| compound | symmetry | case | functional | remark | result | measured |
|---|---|---|---|---|---|---|
| Sc₄SeS₄(101) surface | C2/m, No. 12 | - | r²SCAN | - | surface energy σ 0.58 J/m² | - |
| Ag₃SbSe₄ | Pmn2₁, No. 31 | - | r²SCAN+rVV10 | - | formation energy from the elements -0.12 eV per atom | - |
| BaAuIn₂Sn | I4mm, No. 107 | - | r²SCAN+rVV10 | - | G-modulus 23 GPa; E-modulus 60 GPa | - |
| La2IrO6 | P21/c | (100) surface | r²SCAN | - | surface energy σ 0.69 J/m² | - |
| eta-carbide W₃Fe₃C | - | - | r²SCAN+DMFT at 600 K with a fixed double counting | - | change in resistivity ρ on lowering the assumed scattering rate from Γ to Γ/10 36 %; paramagnetic DMFT electronic thermal conductivity at 600 K 17.3 W/m·K | - |
| Ge2Te3 | P-31m | - | Boltzmann equation in the hybrid HSE06+D3 | relaxed again to a c axis 8% shorter than its try's | off-diagonal fraction κOD/κL at 300 K from phonon Boltzmann transport at the HSE06 level 6.71 %; HSE06 average phonon linewidth-to-frequency ratio at 300 K 2.2 % | - |
| Cu₃SbTe₄ | C2/m, No. 12 | - | r²SCAN+rVV10 | - | avg. imaginary dielectric constant from band-to-band transitions (800–2500 nm) 42.7; ⟨σ_abs⟩/V over the 700–1350 nm band for a small sphere in H₂O 4.0 μm² per μm³; ⟨σ_abs⟩/V over the 400–700 nm band for a small sphere in H₂O 15.6 μm² per μm³ | - |
| BeSiBiP | Cc, No. 9 | - | r²SCAN | - | lattice thermal conductivity along the most conductive direction at 300 K (BTE, r2SCAN) 35.17 W/m·K | - |
| Lu2V2O7 | C2/m | - | HSE06 | - | theoretical band gap 1.17 eV | - |
| MnFeB₂ | Pmc2₁, No. 26 | - | r²SCAN | - | magnetic moment per atom 1.10 μB per atom | MnFeB2 (alloy, Pnma): saturation moment per atom = 0.6816 μB (magnetometry) |
| inverse spinel zinc orthostannate | Imma, No. 74 | - | HSE06 | - | κL along the highest-κL direction (BTE, HSE06, 300 K) 14.38 W/m·K | - |
| MgZnPtO₄(001) surface | Imma, No. 74 | - | r²SCAN | - | surface energy σ 1.53 J/m² | - |
| Cu2GaS3 | Cc | - | HSE06 | - | formation energy from the elements -0.52 eV per atom | - |
| KAu₃Ga₄ | P4/mmm, No. 123 | - | G0W0 from HSE06 with spin-orbit coupling | - | G0W0 class margin 0.27 eV | - |
| BaZr(BO₃)₂ (barium zirconium borate) | R3̄c, No. 167 | - | G0W0 from r²SCAN | - | n-type Fermi surface complexity factor Nv*K* from G0W0 1.2; G₀W₀ conduction-band effective mass in the light-mass direction 1.06 m_e; largest principal electron effective mass (G₀W₀) 3.41 m_e; assured Fermi surface complexity factor for electrons from G0W0 1.2; assured electron density-of-states effective mass (G0W0) 1.57 m_e | - |
| TiCu₄Ag | F4̄3m, No. 216 | - | r²SCAN | - | ρ_calc 8.63 g/cm^3; formation energy ΔEcp relative to the most competing phases 39 meV per atom; cohesive energy per atom 3.89 eV per atom; total DOS at the Fermi energy 0.82 per eV per atom | - |
| BaLaO | P4/nmm, No. 129 | compare: mixture | PBEsol | - | PBEsol equilibrium volume 36.46 A^3/atom; formation energy calculated with the PBEsol functional -1.850 eV per atom; maximum local magnetic moment (PBEsol) 0.23 Bohr magnetons | - |
| NaCl-type magnesium telluride | - | - | r²SCAN | - | ρ_calc 4.79 g/cm^3; formation energy ΔEcp relative to the most competing phases 72 meV per atom; cohesive energy per atom 2.98 eV per atom | MgTe (phase not stated): cohesive energy = 132 kcal/mol, or 2.86 eV per atom (four-coordinate structure); MgTe (wurtzite, P63mc): density = 3.85 g/cm³ |
| Ti₆O | P3̄1c, No. 163 | - | phonons alone in r²SCAN, at 300 K | - | r2SCAN electron mean free path at 300 K, including any spin-orbit correction 3.0 nm; intrinsic (phonon-limited) resistivity ρe-ph at T = 300 K (r²SCAN plus SOC correction, if any) 95.07 μΩ-cm | - |
| Zn₃Al₂SeS₅ | R3, No. 146 | - | HSE06 | - | theoretical direct gap Eg^dir 3.54 eV | - |
| SnC₂O₄ (tin(II) oxalate) | C2/c, No. 15 | - | an optimally tuned hybrid (PBE-based) | - | optimally tuned short-range exact-exchange fraction 45.6 %; spread of the Wannier function used for tuning 1.81 Å² | - |
| TiNb₅C₅ | C2/m, No. 12 | - | linear response in PBEsol | - | λep 0.40 | - |
| scheelite strontium tungstate(112) surface | I4₁/a, No. 88 | - | r²SCAN | - | surface energy σ 0.63 J/m² | - |
| Li₄OsO₅(110) surface | I4/m, No. 87 | - | r²SCAN | - | ionization energy 4.56 eV | - |
| SrTa₂O₆ (strontium metatantalate) | Pbcn, No. 60 | (010) surface plane | r²SCAN | - | surface energy σ 0.96 J/m² | - |
| CaGa₂N₂ | R3̄m, No. 166 | - | perturbation theory (r²SCAN) | - | ε_inf specified in the AMSET settings 7.0 | - |
| GaGeSb | P-3m1 | - | r²SCAN+rVV10 | - | blueshift of the highest-frequency Raman-active mode under 1% linear compression 10.3 cm-1 | - |
| Sr2PrInTe5 | Cmc21 | - | r²SCAN+rVV10 | - | ρ_calc 5.66 g/cm^3; formation energy ΔEcp relative to the most competing phases 29 meV per atom | - |
| powellite (calcium molybdate) | - | - | HSE06, of the electrons alone, at long wavelengths | - | optical birefringence 0.001; refractive index 1.873 | size of the birefringence = 0.011 (powellite, at 589 nm), refractive index = 1.974 (powellite, tetragonal, at 589 nm) |
| Y3Ag | Pnma | - | r²SCAN+rVV10 | - | theoretical band gap 0.00 eV | - |
| MoB₃ (molybdenum triboride) | R3̄m, No. 166 | - | r²SCAN | - | volume 9.2 A^3/atom | - |
| Rh2O3 | R-3c | wavelength: 320 | HSE06 | - | 320 nm refractive index calculated with the HSE06 hybrid functional 3.31; birefringence Δn (λ = 320 nm, HSE06 bands) 0.139 | - |